{"formula": "ZrNCl", "sg": "No. 129", "case": "cell parameters taken from UNCl", "xc": "hybrid DFT (HSE06)", "computed direct gap E_g,dir [eV]": 3.344, "measured": "unstrained ZrNCl (R-3m): smallest direct gap = 3.4 eV (at an unstated temperature, by optical absorption)"}
{"formula": "Ba₂BiTaO₆", "sg": "No. 12", "case": "uniaxial strain ∥ [100]: +2%", "xc": "PET-MAD-S 1.6 (machine-learned potential)", "strain-induced change in total energy [meV/atom]": 3.081, "stress along the uniaxial loading direction (positive for tension) [GPa]": 3.120}
{"formula": "AuBiF₆", "sg": "No. 225", "xc": "DFT-LDA", "density of states within about 0.2 eV of the Fermi energy [states/eV per atom]": 0.427}
{"formula": "Co₄Al₃Si", "sg": "No. 123", "xc": "DFT-LDA", "magnetization M [μB/atom]": 0.09}